First-principles data

With r²SCAN, we obtain for Nb2RuCo3Si4 (P-4m2) (external pressure of 15 GPa) a density of states within about 0.2 eV of the Fermi energy of 0.388 states/eV per atom.

Calculations on Li2BeSiTe4 (Ama2) with r²SCAN (remark: doubtful: it relaxed to a cell whose proportions differ from the given one's by over 8%) yield an atomic volume of 29.2 Å³ per atom.

Calculations on a sheet of CdSnSeTe with PET-OMat-S (machine-learned potential) yield a frequency of the lowest Γ-point optical mode (negative values denote imaginary frequencies) of 23.77 1/cm.

Calculations on ordered MoIn0.5Ga0.5O4 (Imm2) (external pressure of 7.5 GPa) with r²SCAN yield a density of states within about 0.4 eV of the Fermi energy of 0.235 states/eV per atom, a spin polarisation in the vicinity of the Fermi level of 78.41 % and a max. atomic spin moment ms of 1.217 Bohr magnetons.

With r2SCAN+D3(BJ), we obtain for C2H6Cd (P21/c) (external pressure of 2 GPa) an atomic volume of 8.8 Å³ per atom. In experiments on C2H6Cd (P21/c) at ambient pressure, the volume is 11.16 Å³/atom (150 K, diffraction).

With DFT-LDA, we obtain for In2AlSb3 (Imm2) an average electron effective mass of 0.02 mₑ.

With MEAM (force field), we obtain for Ni7Cu2 (P-31m) a frequency of the lowest Γ-point optical mode (negative values denote imaginary frequencies) of 125.8 1/cm.

Calculations on tetragonal CsAuBr3 perovskite ((001) biaxial strain, ε = -1.6%) with GGA-PBEsol yield an energy relative to the unstrained structure of 3.135 meV per atom and a ⟨σ∥⟩ (tension positive) of -0.958 GPa.